Q: What does HSE12 give for a neutral Cl vacancy in a sheet of Ag2HfCl6 (36-atom cell)?
A: The computed largest Eg near the Fermi energy is 2.357 eV, the computed energy gap between occupied and unoccupied states is 1.567 eV, the total magnetization of the cell is 1 Bohr magnetons and the maximum atom-resolved spin moment is 0.234 Bohr magnetons.

Task: estimate the HSEsol result for W substituting for In in thortveitite-type In2Ge2O7 (space group C2/m) (1 in 6) (remark: doubtful: the moment doesn't fit the electron count, so bands are partly filled on this k-mesh).
Answer: computed largest Eg near the Fermi energy 3.447 eV, computed energy gap between occupied and unoccupied states 0.000 eV, total magnetization of the cell 2.75 Bohr magnetons and maximum atom-resolved spin moment 1.548 Bohr magnetons
In experiments on undoped In2Ge2O7 (C2/m), the band gap is 4.43 eV.

Q: What does PBEsol give for GaAl4Sb5 (space group I-4)?
A: The computed largest Eg near the Fermi energy is 1.035 eV and the computed energy gap between occupied and unoccupied states is 1.035 eV.
In experiments on Al0.8Ga0.2Sb (alloy, F-43m), the band gap is 1.49 eV (300 K, cast ingot, p-type 8.6e17 to 2.8e18 cm-3, optical).

Q: What does r2SCAN give for tetragonal LaAuO (space group P4/nmm)?
A: The computed largest Eg near the Fermi energy is 0.487 eV and the computed energy gap between occupied and unoccupied states is 0.487 eV.

Q: What does HSE06 give for rhombohedral ordered Ga₀.₄Al₀.₆N (space group R3m)?
A: The computed largest Eg near the Fermi energy is 4.182 eV and the computed energy gap between occupied and unoccupied states is 4.182 eV.
In experiments on Ga0.4Al0.6N (alloy, P63mc), the band gap is 5.0 eV (film, 10 K, band-edge photoluminescence peak).

Task: estimate the HSE06 result for Ba2LaNbO6 (space group P21/c).
Answer: computed largest Eg near the Fermi energy 4.594 eV and computed energy gap between occupied and unoccupied states 4.594 eV

Task: estimate the HSEsol result for Pb8Se3Te5 (space group Pmm2).
Answer: computed largest Eg near the Fermi energy 0.769 eV and computed energy gap between occupied and unoccupied states 0.769 eV

Task: estimate the HSE06 result for N replacing O (N_O) (next to 1 Ni and 3 Ti) in orthorhombic NiTi₂O₅ (space group Cmcm) (substituted fraction x = 1/30) (remark: doubtful).
Answer: computed largest Eg near the Fermi energy 1.851 eV

Q: What does r2SCAN give for Ba3Sr4O7 (space group Immm)?
A: The computed largest Eg near the Fermi energy is 2.876 eV and the computed energy gap between occupied and unoccupied states is 2.876 eV.

Q: What does HSE06 give for a neutral In-on-Al antisite (site 4 of 4) in In2Al4PSb5 (space group P1) (24-atom cell)?
A: The computed largest Eg near the Fermi energy is 1.067 eV and the computed energy gap between occupied and unoccupied states is 1.067 eV.

Task: estimate the GW (G₀W₀@r2SCAN) result for stannite Cu2CdGeSe4 (space group I-42m).
Answer: computed largest Eg near the Fermi energy 0.221 eV and computed energy gap between occupied and unoccupied states 0.221 eV
Experiment gives Cu2CdGeSe4 (I-42m) a band gap of 1.2 eV (α, stannite type).

Task: estimate the GW (G₀W₀@r2SCAN) result for Cl replacing O (Cl_O) (site 2 of 4) in triclinic CaSbO₄ (space group P1̄) (substituted fraction x = 1/16) (remark: doubtful).
Answer: computed largest Eg near the Fermi energy 2.082 eV

Task: estimate the r2SCAN result for Si substituting for P (site 5 of 5) in Ga5Al3P5As3 (space group Pm) (1 in 10).
Answer: computed largest Eg near the Fermi energy 0.454 eV and computed energy gap between occupied and unoccupied states 0.000 eV

Q: What does HSE06 give for As replacing N (As_N) (2-fold site) in orthorhombic Rb₂PtC₄N₄ (space group Imma) (substituted fraction x = 1/16)?
A: The computed largest Eg near the Fermi energy is 3.517 eV and the computed energy gap between occupied and unoccupied states is 3.517 eV.

Task: estimate the r2SCAN+rVV10 result for In replacing Cd (In_Cd) in trigonal Pb₅CdS₆ (space group P3̄m1) (substituted fraction x = 1/4).
Answer: computed largest Eg near the Fermi energy 0.519 eV and computed energy gap between occupied and unoccupied states 0.000 eV

Task: estimate the DD-r2SCANH result for a neutral P-on-Ga antisite defect (P_Ga) (site 1 of 3) in orthorhombic Ga₃Al₂P₄Sb (space group Imm2) (supercell size: 50 atoms).
Answer: computed largest Eg near the Fermi energy 0.816 eV and computed energy gap between occupied and unoccupied states 0.816 eV

Task: estimate the r2SCAN result for Br replacing S (Br_S) in a sheet of YSI (substituted fraction x = 1/12).
Answer: computed largest Eg near the Fermi energy 2.956 eV and computed energy gap between occupied and unoccupied states 0.000 eV

Task: estimate the GW (G₀W₀@r2SCAN) result for a neutral Se-on-Te antisite defect (Se_Te) (site 5 of 6) in triclinic MgZn₇Se₂Te₆ (space group P1) (supercell size: 32 atoms).
Answer: computed largest Eg near the Fermi energy 2.289 eV and computed energy gap between occupied and unoccupied states 2.289 eV

Q: What does HSE06 give for trigonal In₇NiSe₈ (space group P3m1) (near configuration) (remark: doubtful)?
A: The computed largest Eg near the Fermi energy is 0.801 eV.

Q: What does HSE06 give for SnSi2N4 (space group Cc)?
A: The computed largest Eg near the Fermi energy is 3.624 eV and the computed energy gap between occupied and unoccupied states is 3.624 eV.

Q: What does TM give for an ultrathin sheet of In₃GaSe₃S?
A: The computed largest Eg near the Fermi energy is 1.755 eV and the computed energy gap between occupied and unoccupied states is 1.755 eV.

Q: What does GW (G₀W₀@r2SCAN) give for orthorhombic SrSnO₃ (space group C222₁)?
A: The computed largest Eg near the Fermi energy is 4.024 eV and the computed energy gap between occupied and unoccupied states is 4.024 eV.
Experimentally, SrSnO3 (Pnma) has a band gap of 4.1 eV.

Q: What does HSE06 give for a neutral missing Pb atom (v_Pb) (site 3 of 3) in monoclinic PbSiO₃ (space group P2/c) (supercell size: 60 atoms)?
A: The computed largest Eg near the Fermi energy is 3.804 eV and the computed energy gap between occupied and unoccupied states is 0.049 eV.

Task: estimate the r2SCAN+D4 result for a neutral Sb-on-Al antisite defect (Sb_Al) (site 1 of 2) in orthorhombic In₂GaAl₃Sb₆ (space group Pmm2) (supercell size: 48 atoms).
Answer: computed largest Eg near the Fermi energy 0.362 eV and computed energy gap between occupied and unoccupied states 0.362 eV

Q: What does PBEsol give for Sb replacing Hg (Sb_Hg) (site 1 of 2) in rhombohedral MgHg₂Zn₂Te₅ (space group R3m) (substituted fraction x = 1/8)?
A: The computed largest Eg near the Fermi energy is 0.333 eV and the computed energy gap between occupied and unoccupied states is 0.000 eV.

Q: What does HSE06 give for Zn₂SiO₄-V?
A: The computed largest Eg near the Fermi energy is 4.206 eV and the computed energy gap between occupied and unoccupied states is 4.206 eV.
As measured, Zn2SiO4 (willemite, R-3) has a band gap of 5.4 eV.

Q: What does HSE06 give for a neutral Mg vacancy (site 1 of 2) in Mg2RuFeO6 (space group R3) (40-atom cell) (remark: doubtful)?
A: The computed largest Eg near the Fermi energy is 1.104 eV, the computed energy gap between occupied and unoccupied states is 0.490 eV, the total magnetization of the cell is 10 Bohr magnetons and the maximum atom-resolved spin moment is 4.127 Bohr magnetons.

Q: What does HSE06 give for a neutral La-on-Sr antisite defect (La_Sr) (site 1 of 2) in monoclinic Sr₂LaInTe₄ (space group P2/m) (supercell size: 32 atoms)?
A: The computed largest Eg near the Fermi energy is 0.537 eV and the computed energy gap between occupied and unoccupied states is 0.000 eV.

Task: estimate the LDA result for ScAgV2O7 (space group C2).
Answer: computed largest Eg near the Fermi energy 1.733 eV and computed energy gap between occupied and unoccupied states 1.733 eV

Q: What does r2SCAN give for monoclinic MgCd₅SeTe₅ (space group Pm)?
A: The computed largest Eg near the Fermi energy is 1.223 eV and the computed energy gap between occupied and unoccupied states is 1.223 eV.

Task: estimate the r2SCAN result for Mn replacing In (Mn_In) in orthorhombic InGeI₃ (space group Cmcm) (substituted fraction x = 1/6) (remark: doubtful: the moment doesn't fit the electron count, so bands are partly filled on this k-mesh).
Answer: computed largest Eg near the Fermi energy 1.590 eV and computed energy gap between occupied and unoccupied states 0.000 eV

Task: estimate the r2SCAN+D3(BJ) result for Ba replacing Sr (Ba_Sr) in orthorhombic LiSrBi (space group Pnma) (substituted fraction x = 1/8).
Answer: computed largest Eg near the Fermi energy 0.896 eV and computed energy gap between occupied and unoccupied states 0.896 eV